Simulation summary

Task: estimate the vdW-DF3-opt2 result for tetragonal Au2 Ru1 Y3 (space group P4/mmm).
Answer: volume 21.5 Å³ per atom

Q: What does LDA give for cubic Fe1 Ru1 Sn1 Zr1 (space group F-43m) (under uniaxial strain of +1.6% in the [110] direction)?
A: The volume is 15.4 Å³ per atom.

Task: estimate the PBEsol result for tetragonal Ti1 Zn1 Zr1 (space group P4/mmm).
Answer: volume 17.7 Å³ per atom

Q: What does LC-ωPBE give for monoclinic Ga2 Ge1 N4 Zn1 (space group Pm) (keeping the ZnAl2GeN4 lattice)?
A: The computed smallest direct gap is 8.021 eV.
Experimentally, unstrained Ga2 Ge1 N4 Zn1 (alloy, P63mc) has a band gap of 3.02 eV.

Task: estimate the r²SCAN result for ScGaAl (space group P4/nmm).
Answer: density 4.300 g/cm³, mean distance to the nearest neighbour 2.731 Å, lattice constant a 3.946 Å, lattice constant c 7.028 Å and mean distance from the Sc site to its 9 nearest neighbours 2.952 Å

Q: What does rVV10 give for triclinic Br5 Ga1 H2 (space group P1)?
A: The volume is 26.6 Å³ per atom.

Q: What does r²SCAN give for tetragonal As3 Ga6 P2 Sb1 (space group P-4m2) (remark: without LO-TO splitting)?
A: The top optical phonon is 360 cm⁻¹.

Q: What does PBEsol give for LiLa2AuO2Se2 (space group P-4m2)?
A: The elastic constant C13 is 52.29 GPa, the elastic constant C33 is 88.39 GPa, the elastic constant C44 is 27.85 GPa, the Poisson's ratio (Hill average) is 0.302, the longitudinal speed of sound in a polycrystal is 4.011 km/s and the transverse speed of sound in a polycrystal is 2.136 km/s.

Q: What does CHGNet 0.3.0 (machine-learned potential) give for FeB-type TiSi (sheared by +3.38% between the [100] and [010] axes)?
A: The energy relative to the unstrained cell is 3.204 meV/atom and the shear stress is 2.203 GPa.

Q: What does r²SCAN give for hexagonal Au1 C1 Nb2 (space group P63/mmc)?
A: The density of states within about 0.2 eV of the Fermi level is 0.506 states/eV per atom.

Task: estimate the r²SCAN result for trigonal ordered Hg0.5Zn0.5S0.75Se0.25 (space group P3m1) (remark: doubtful: the gap is so narrow that the bands may be inverted).
Answer: mean electron mass 0.06 electron masses

Q: What does r²SCAN give for Cs2P2SO5 (space group Imm2) (+2% biaxial strain in the (001) plane, other dimensions held)?
A: The lowest optical phonon at the zone centre (negative if imaginary) is -50.22 cm⁻¹, the mean electronic relative permittivity is 2.260 and the long-wavelength refractive index (mean over directions) is 1.503.

Task: estimate the PBEsol result for monoclinic K4 O3 Pd2 S3 (space group Cm).
Answer: bulk modulus 38 GPa

Task: estimate the BLYP result for rhombohedral Hf2 N1 Pd1 (space group R3m).
Answer: energy of formation -1.08 eV per atom

Task: estimate the AM05 result for Ge3Si4C7 (space group R3m).
Answer: computed smallest direct gap 3.168 eV

Q: What does PBEsol give for stannite-type Ag2ZnSnS4 (+1% (110) biaxial strain) (remark: doubtful: the gap is so narrow that the bands may be crossed or inverted)?
A: The computed band gap is 0.10 eV.